1. bcc Li, (110) slab, 9.7 Å thick film: MEAM (force field) surface formation energy 0.4 J m-2
2. BaGeO₃ (No. 194): GGA-PBEsol cell volume per atom 14 Å3/atom
3. zinc-blende CdS (F-43m), (110) surface, 12.6 Å film: PET-MAD-S 1.6+D3(BJ) (machine-learned potential) surface formation energy 0.6 J m-2
4. Ba2BiSb2 (Immm), (001) surface, 15.0 Å film: GGA-PBEsol average distance from each atom to its closest neighbor 3.298 Å, slab thickness d between the centres of the outermost atoms 13.70 Å, shortest interatomic distance 3.049 Å
5. Cu₂WP₂Cl₂ (No. 42): SevenNet-0+D3(BJ) (machine-learned potential) (remark: without LO-TO splitting) maximum zone-center phonon frequency (no LO-TO splitting) 528 cm^-1
6. Ga4Se3S (P3m1), neutral S vacancy, 32-atom cell: HSE (remark: doubtful) calculated width of the largest electronic gap close to EF 0.815 eV
7. In-Ga compound In₃Ga₂ (No. 139): GGA-PBE ΔEf 0.0 eV/atom
8. Ta-Nb compound TaNb₃ (No. 225), (110) slab, 4.6 Å thick film: LDA near-Fermi-level density of states (DOS, window half-width ≈ 0.2 eV) 1.334 states/eV per atom
9. CuAu-ordered InGaP₂: MACE-MPA-0 (machine-learned potential) transverse wave speed cT in a polycrystalline solid 2.901 km/s, ΘD (elastic) 335.1 K
10. SnGe₂ (tin germanide) (No. 187), neutral Ge-on-Sn antisite defect (Ge_Sn) (next to 3 Ge and 1 Sn), Sn-rich limit, 36-atom supercell: GGA-PBE ΔEf -0.1 eV
11. In₃P₂As (No. 44), (010) slab, 18.9 Å thick film: PET-OMAD-S (machine-learned potential) surface formation energy 0.7 J m-2
12. α-PbO, 2D form, 2L: HSE06@PBE IP 5.0 eV
13. β-Si₃N₄ (No. 176): non-SCC DFTB (tight binding) cell volume per atom 10 Å3/atom [measured: volume = 10.40 Å³/atom (295 K, diffraction)]
14. Rh3Si2 (P-3m1): GGA-PBE near-Fermi-level density of states (DOS, window half-width ≈ 0.2 eV) 0.240 states/eV per atom
15. InScO3 (P63/mmc), neutral In-on-Sc antisite, 30-atom cell, from the pure elements: PBE+rVV10L (remark: doubtful: it includes the strain energy of another functional's geometry) ΔEf 5.0 eV
16. α-quartz GeO₂, (0001) slab, 5.8 Å thick film: r²SCAN (remark: doubtful: it includes the strain energy of another functional's geometry) surface formation energy 1.9 J m-2